Simulation summary

crystal, space group, system, method, remark, result, experimental value
WMo, Cmmm, -3.6% biaxial strain in the (001) plane, WC, -, DOS near E_F (about ±0.2 eV) 0.561 states/eV per atom; strain-induced change in total energy 69.74 meV per atom; average of the two in-plane principal stresses (tension taken as positive) -21.17 GPa, -
Co4SiGe3, R3, -, DFT-PBEsol, -, formation energy from the elements -0.4 eV per atom, -
orthorhombic tantalum iridium oxide (TaIrO4), Cmmm, -, DFT (r2SCAN), -, formation energy from the elements -2.0 eV per atom, -
tetragonal silver bismuth oxide (AgBiO2), P4mm, 1.5 GPa, DFT (r2SCAN), -, computed energy gap 0.2 eV, -
2H delafossite copper aluminum oxide, -, 4 GPa, HSEsol, -, computed energy gap 3.6 eV, -
hexagonal niobium molybdenum selenide (NbMoSe4), P-6m2, "ε_biax = +1.5% in the (0001) plane, all other strains zero", rev-vdW-DF2, -, ⟨d_NN⟩ 2.584 angstrom; shortest bond length from Nb to its first coordination sphere 2.603 angstrom; maximum first-shell bond length around niobium 2.603 angstrom, -
rhombohedral AlCu intermetallic, R-3m, under uniaxial strain of +1.2% in the [0001] direction, rVV10, -, DOS near E_F (about ±0.2 eV) 0.308 states/eV per atom; mean Fermi speed 9.692 10⁵ m/s; strain-induced change in total energy 1.311 meV per atom, -
tetragonal zirconium germanate, P-4m2, -, MACE-MPA-0 (machine-learned potential), without LO-TO splitting, highest-frequency Γ mode without LO–TO splitting 670 cm-1, "ZrGeO4 (I41/a): highest zone-centre phonon 802 cm⁻¹ (powder, Raman spectroscopy)"
K3W4N12, Im-3m, at 8 GPa, DFT (r2SCAN), -, volume 13 A^3/atom, -
rhombohedral AgIn intermetallic, R-3m, -, DFT (LDA), -, volume 19 A^3/atom, -
hexagonal zirconium trichloride, P6_3/mcm, under biaxial strain of -0.8% in the (0001) plane, rev-vdW-DF2, -, volume 26 A^3/atom, unstrained ZrCl3 (C2/m): volume 40.84 Å³/atom (diffraction)
CoNiSi4, R-3m, -, LAK, -, DOS near E_F (about ±0.2 eV) 0.167 states/eV per atom, -
monoclinic molybdenum chromium silicide (MoCrSi2), P2_1, "ε_biax = +1.6% in the (100) plane, all other strains zero", DFT (r2SCAN), -, ⟨d_NN⟩ 2.384 angstrom; shortest bond length from Cr to its first coordination sphere 2.339 angstrom; maximum first-shell bond length around chromium 2.979 angstrom, -
hexagonal gallium phosphide, P6_3/mmc, -, rVV10, -, elastic modulus C33 18.99 GPa; elastic modulus C44 2.36 GPa; VRH Poisson's ratio 0.304, GaP (F-43m): Poisson's ratio 0.31 (single crystal)
cubic germanium nitride, I-43d, -, mBJ, -, computed lowest direct bandgap 3.185 eV, -
trigonal AgAuCuSn intermetallic, P3m1, under biaxial strain of -2% in the (0001) plane, DFT (r2SCAN), -, volume 19 A^3/atom, -